Calculated properties

PET-OMat-S (machine-learned potential) predicts that YIn4N5 (I-4m2) has an E_f of -0.27 eV atom⁻¹. SevenNet-l3i5 (machine-learned potential) predicts that NbMo2 (Fd-3m) has a mean atomic volume of 17.3 Å^3/atom. vdW-DF2 predicts that the Fe-Rh-In compound FeRh2In (P4/mmm) (at 3 GPa) has a density of states within about 0.2 eV of the Fermi energy of 0.799 states/eV per atom, a ⟨vF⟩ of 2.457 10⁵ m/s, a spin polarization ratio near the Fermi energy of -64.93 % and a highest spin magnetic moment among all atomic sites of 3.204 μ_B. PBEsol+U gives defect chalcopyrite ZnIn2Te4 a calculated minimum direct energy gap of 0.864 eV. As measured, ZnIn2Te4 (I-4) has a smallest direct gap of 1.87 eV (reflectivity). RPA@r2SCAN gives the Hf-Pd-Cu-Ga compound HfPdCuGa (F-43m) an E_f of -0.53 eV atom⁻¹. r²SCAN predicts that LiZnPO4 (I-4) has an average lattice thermal conductivity at 300 K of 10.67 W m-1 K-1, a κL (⊥ c, 300 K) of 9.640 W m-1 K-1, a κL along the c axis at 300 K of 12.72 W m-1 K-1 and an average κL at 300 K (isotopically pure) of 10.92 W m-1 K-1. bond-order (force field) predicts that wurtzite CdTe (P63mc) (+1% uniaxial strain along [0001], other dimensions held) has a lowest zone-center optical phonon frequency (negative if imaginary) of 46.63 cm⁻¹. vdW-DF-cx predicts that the zirconium palladium oxide ZrPd2O6 (P-31m) has an E_f of -1.48 eV atom⁻¹. HSE06 predicts that In2MnZnF6 (Fm-3m) (-1% biaxial strain in the (110) plane) has a crystal density of 5.212 g cm⁻³, an average nearest-neighbor distance of 2.241 angstrom, a minimum first-shell distance around In of 2.936 angstrom, a distance from indium to the furthest atom in its first coordination sphere of 3.009 angstrom and a strain perpendicular to the (110) plane of 1.075 %. PBEsol predicts that the zirconium tungsten boride ZrW2B2 (I4/mmm) has a crystal density of 12.35 g cm⁻³, an average nearest-neighbor distance of 2.210 angstrom, a unit-cell edge length a of 3.605 angstrom, a length of lattice vector c of 9.946 angstrom and an average of the 8 shortest interatomic distances from the W site of 2.481 angstrom. PET-OMAD-S (machine-learned potential) predicts that the Hf-Ta-Zn-Ga compound HfTaZnGa (I-4m2) (remark: without LO-TO splitting) has a top zone-centre optical mode of 227 cm⁻¹. LDA (VWN) predicts that ScZrIn (Cmcm) has a density of states within about 0.4 eV of the Fermi energy of 1.238 states/eV per atom. OFR2 predicts that the Ba-Cu compound BaCu2 (Fd-3m) has a mean atomic volume of 20.2 Å^3/atom. WC predicts that the tantalum gallium fluoride TaGaF6 (Fm-3m) has an orientationally averaged effective hole mass (harmonic average) of 0.891 m0. evGW@r2SCAN predicts that ordered Ge0.25Si0.75 (Cmcm) (-2.25% biaxial strain in the (001) plane, other dimensions held) has a calculated minimum direct energy gap of 0.914 eV. optB88-vdW predicts that the cobalt aluminum germanide Co2AlGe (P4/mmm) has a density of states within about 0.2 eV of the Fermi energy of 0.399 states/eV per atom, a ⟨vF⟩ of 4.533 10⁵ m/s, a spin polarization ratio near the Fermi energy of 22.42 % and a highest spin magnetic moment among all atomic sites of 0.630 μ_B. PBEsol gives the gold tin antimonide AuSnSb (F-43m) an E_f of -0.07 eV atom⁻¹. r2SCAN+rVV10 predicts that ScAl3N4 (P3m1) (+1% biaxial strain in the (0001) plane) has a mean atomic volume of 11.5 Å^3/atom. PET-OMat-S (machine-learned potential) predicts that ZrHfNbN3 (P3m1) (-1.5% biaxial strain in the (0001) plane) (remark: without LO-TO splitting) has a top zone-centre optical mode of 527 cm⁻¹. HSE06 predicts that ordered Sn0.25Ge0.375Si0.375 (Cmm2) has an E_f of 0.10 eV atom⁻¹. r²SCAN predicts that PbZn2CdSe2Te2 (Cm) has an effective mass of electrons of 0.45 m0. PET-OMAD-S (machine-learned potential) gives TaCuAl (I4mm) an E_f of -0.19 eV atom⁻¹. Stillinger-Weber (force field) gives zinc-blende ZnSe (at 2 GPa) a mean atomic volume of 22.1 Å^3/atom. Measurements on ZnSe (F-43m) at ambient pressure find a volume of 22.55 Å³/atom (diffraction). HSE06+BSE predicts that SrSF6 (C2) has a binding energy of the lowest Q = 0 exciton of 2.302 eV, an energy of the first bright exciton of 4.027 eV and a n(589 nm) with excitonic effects of 1.657.